DFT results

rhombohedral ordered In0.5Ga0.5Sb0.5As0.5 [R3m]
functional: DFT (PBEsol)
remark: without LO-TO splitting
highest zone-center phonon frequency: 240 cm-1

hexagonal hafnium(III) nitride [P6_3/mmc]
functional: DFT (PBE)
remark: doubtful
mean Fermi velocity: 5.059 10⁵ m/s

beta-trisilicon tetranitride, at a pressure of 9 GPa
functional: optB88-vdW
hole mass (harmonic mean over directions): 0.999 m_e

Al2YN3 [Immm]
functional: r2SCAN meta-GGA
volume: 10.6 Å³/atom

monoclinic K4AgAuP2 [C2/m], C2/m chemical order, 33% hetero-pairs
functional: DFT (PBE)
remark: doubtful: it includes the strain energy of another functional's geometry
formation energy: -0.43 eV/atom

monoclinic GaAlO3 [Cm], biaxial ε∥ = +2%, (100) plane
functional: HSE06@PBE
theoretical band gap: 4.55 eV
observed: GaAlO3 (alloy, R-3c): band gap 6.45 eV (film, XPS energy-loss onset)

cubic Ba2SnTiO6 [Fm-3m]
functional: rSCAN
theoretical smallest direct gap: 3.208 eV

SiGe [R-3m], +1% biaxial strain in the (0001) plane, other dimensions held
functional: Tersoff (force field)
lowest optical phonon at the zone centre (negative if imaginary): 123.8 cm⁻¹

trigonal CaMg2Sb2 [P-3m1], biaxial ε∥ = -1.5%, (0001) plane
functional: DFT (PBEsol)
energy relative to the unstrained cell: 3.980 meV/atom
mean in-plane stress, positive in tension: -1.538 GPa

BaCaTi2O6 [Amm2]
functional: DFT-LDA
mean electron effective mass: 0.65 m_e

Ti5CN4 [C2/m], -1% biaxial strain in the (001) plane
functional: DFT (PBEsol)
lattice constant a: 9.810 Å
lattice constant b: 2.956 Å
lattice constant c: 7.338 Å
density: 5.500 g/cm³
mean distance to the nearest neighbour: 2.090 Å
shortest distance from Ti to its first shell of neighbours: 2.088 Å

SnGeSi2O8 [Pm], +2% biaxial strain in the (001) plane
functional: GW (G₀W₀@PBE)
theoretical band gap: 4.17 eV

monoclinic ordered GeSe0.75S0.25 [Pc]
functional: PET-MAD-S 1.6 (machine-learned potential)
remark: doubtful: it includes the strain energy of another functional's geometry
formation energy: -0.19 eV/atom

hexagonal ordered In0.5Ga0.5Te [P6_3mc]
functional: PBE+D3(BJ)
volume: 32.6 Å³/atom

monoclinic Nb2W3S5Se5 [Cm]
functional: r2SCAN+SOC
theoretical band gap: 0.00 eV

tetragonal gallium(III) antimonide [P4/mmm]
functional: PBE+D3(BJ)
density of states within about 0.2 eV of the Fermi level: 0.467 states/eV per atom
mean Fermi velocity: 10.66 10⁵ m/s